At the HSE06@PBE level, a neutral Si-site vacancy (site 1 of 11) in GeSi11 (P3m1, #156) (48-atom host supercell) shows a calculated widest band gap in the vicinity of the Fermi level of 1.096 eV and a calculated E_LUMO − E_HOMO of 1.096 eV.

According to PBE+D3(BJ), a neutral Ga-site vacancy in InGaS2 (R3m, #160) (28-atom host supercell) has a calculated widest band gap in the vicinity of the Fermi level of 1.141 eV and a calculated E_LUMO − E_HOMO of 0.000 eV.

According to PBE, Ta substituting for Ti (site 2 of 2) in CuFeTi2O6 (R3) (1 in 8) has a calculated widest band gap in the vicinity of the Fermi level of 0.209 eV and a calculated E_LUMO − E_HOMO of 0.000 eV.

At the PBE level, In substituting for Ge in ilmenite-type ZnGeO3 (R-3) (1 in 8) shows a calculated widest band gap in the vicinity of the Fermi level of 1.820 eV and a calculated E_LUMO − E_HOMO of 0.000 eV.

At the r²SCAN level, a neutral Cl vacancy (next to 8 Cl, 2 Lu and 1 Y) in YLuCl6 (P-6) (24-atom cell) shows a calculated widest band gap in the vicinity of the Fermi level of 3.558 eV and a calculated E_LUMO − E_HOMO of 0.660 eV.

At the HSE06 level, Ta3SbO10 (Pm) shows a calculated widest band gap in the vicinity of the Fermi level of 3.410 eV and a calculated E_LUMO − E_HOMO of 3.410 eV.

According to PBE+D3(BJ), In3GaSe4 (P3m1) has a calculated widest band gap in the vicinity of the Fermi level of 0.349 eV and a calculated E_LUMO − E_HOMO of 0.349 eV.

At the PBE0@PBE level, MgZnSiO4 (I212121) shows a calculated widest band gap in the vicinity of the Fermi level of 6.110 eV and a calculated E_LUMO − E_HOMO of 6.110 eV.

At the PBEsol level, Pb substituting for Al (site 2 of 3) in Ga2Al3P4As (Cm) (1 in 9) shows a calculated widest band gap in the vicinity of the Fermi level of 0.496 eV and a calculated E_LUMO − E_HOMO of 0.000 eV.

At the HSE06@PBE level, a neutral O vacancy (site 1 of 4) in GeSiO4 (P21) (24-atom cell) shows a calculated widest band gap in the vicinity of the Fermi level of 6.030 eV and a calculated E_LUMO − E_HOMO of 6.030 eV.

At the r²SCAN+D3(BJ)-ATM level, a neutral Se-on-S antisite in MgCdSSe (P3m1) (36-atom cell) shows a calculated widest band gap in the vicinity of the Fermi level of 2.021 eV and a calculated E_LUMO − E_HOMO of 2.021 eV.

In experiments on Sr2MgWO6 (I4/m), the optical gap is 3.6 eV (at room temperature, from the onset of optical absorption). According to HSE06, Sr2MgWO6 (I4/m, #87) has a calculated widest band gap in the vicinity of the Fermi level of 4.488 eV and a calculated E_LUMO − E_HOMO of 4.488 eV.

At the PBEsol level, a neutral Ga antisite on the Y site in Ga3YN4 (P-43m, #215) (32-atom host supercell) shows a calculated widest band gap in the vicinity of the Fermi level of 1.291 eV and a calculated E_LUMO − E_HOMO of 1.291 eV.

According to PBE, a neutral Mn antisite on the Ni site in MnNiTi2O6 (R3, #146) (40-atom host supercell) has a calculated widest band gap in the vicinity of the Fermi level of 0.374 eV and a calculated E_LUMO − E_HOMO of 0.373 eV.

According to PBE, neutral H at an interstitial site in Ba4Ti2PtO10 (Cmce, #64) (34-atom host supercell) has a calculated widest band gap in the vicinity of the Fermi level of 0.653 eV and a calculated E_LUMO − E_HOMO of 0.653 eV.

At the PBEsol level, Y2ScInN4 (C2/m) shows a calculated widest band gap in the vicinity of the Fermi level of 0.873 eV and a calculated E_LUMO − E_HOMO of 0.873 eV.

According to LAK, a neutral Si antisite on the Sn site (site 2 of 2) in GeSn3Si2N8 (C2, #5) (28-atom host supercell) has a calculated widest band gap in the vicinity of the Fermi level of 1.998 eV and a calculated E_LUMO − E_HOMO of 1.998 eV.

In the lab, WMoSe2S2 (alloy, P63/mmc) shows an optical gap of 1.74 eV (nanostructure, UV-Vis absorbance). According to rev-vdW-DF2, a neutral Se antisite on the W site in WMoSe2S2 (P-6m2, #187) (24-atom host supercell) has a calculated widest band gap in the vicinity of the Fermi level of 0.379 eV and a calculated E_LUMO − E_HOMO of 0.252 eV.

According to PBEsol, an Al dopant on a Zn site (site 1 of 2) in HZn2PO5 (P-1, #2) (1/8 substitution) has a calculated widest band gap in the vicinity of the Fermi level of 3.369 eV and a calculated E_LUMO − E_HOMO of 0.000 eV.

Measurements on undoped Al2SiO5 (Pnma) find a band gap of 9.1 eV (single crystal, XPS valence edge plus core-level electron energy loss onset). At the LDA level, a neutral Si antisite on the Al site (6-fold site) in sillimanite (Al2SiO5) (32-atom host supercell) shows a calculated widest band gap in the vicinity of the Fermi level of 4.770 eV and a calculated E_LUMO − E_HOMO of 0.000 eV.

According to PBEsol, CuGaW2O8 (P2) has a calculated widest band gap in the vicinity of the Fermi level of 0.606 eV and a calculated E_LUMO − E_HOMO of 0.606 eV.

At the HSE06 level, a neutral Ti vacancy in KLaTi2O6 (Amm2) (40-atom cell) shows a calculated widest band gap in the vicinity of the Fermi level of 1.333 eV, a calculated E_LUMO − E_HOMO of 0.000 eV, a total magnetic moment per cell of 4 μ_B and a maximum local spin moment of 0.916 μ_B.

When MoSSe (P3m1) is measured, the optical gap is 1.78 eV (film, 1 layer, 0 K, photoluminescence of the neutral exciton). At the MS2 level, neutral Li at an interstitial site in MoSSe (P-6m2, #187) (36-atom host supercell) shows a calculated widest band gap in the vicinity of the Fermi level of 0.397 eV and a calculated E_LUMO − E_HOMO of 0.000 eV.

At the HSE06 level, Bi substituting for Sn in SnGeO4 (I-4m2) (1 in 5) (remark: doubtful) shows a calculated widest band gap in the vicinity of the Fermi level of 0.913 eV and a total magnetic moment per cell of 0.988 μ_B.

At the r²SCAN level, LaYAl2O6 (R32, #155) shows a calculated widest band gap in the vicinity of the Fermi level of 5.131 eV and a calculated E_LUMO − E_HOMO of 5.131 eV.

At the LAK level, HfSiC2 (R3m) shows a calculated widest band gap in the vicinity of the Fermi level of 1.774 eV and a calculated E_LUMO − E_HOMO of 1.774 eV.

At the HSE06@PBE level, an Al dopant on a Ga site in In3GaN4 (Pm, #6) (1/4 substitution) shows a calculated widest band gap in the vicinity of the Fermi level of 1.188 eV and a calculated E_LUMO − E_HOMO of 1.188 eV.

According to PBE0@PBE, Ge3Si3N8 (R3, #146) has a calculated widest band gap in the vicinity of the Fermi level of 5.365 eV and a calculated E_LUMO − E_HOMO of 5.365 eV.

At the PBEsol+D3 level, GaB5As6 (Cm) shows a calculated widest band gap in the vicinity of the Fermi level of 0.438 eV and a calculated E_LUMO − E_HOMO of 0.438 eV.

At the HSE06@PBE level, a neutral Sb vacancy in L-SbOF (Pnma) (24-atom cell) (remark: doubtful) shows a calculated widest band gap in the vicinity of the Fermi level of 1.418 eV.

As measured, SiO2 (phase not stated) has a band gap of 9.0 eV (indirect). At the HSE06@PBE level, SiO2 (P6322, #182) shows a calculated widest band gap in the vicinity of the Fermi level of 7.255 eV and a calculated E_LUMO − E_HOMO of 7.255 eV.

Experimentally, Si3N4 (P31c) has an optical gap of 5.6 eV (powder, diffuse reflectance edge). According to PBE0, α-Si3N4 (P31c) has a calculated widest band gap in the vicinity of the Fermi level of 6.860 eV and a calculated E_LUMO − E_HOMO of 6.860 eV.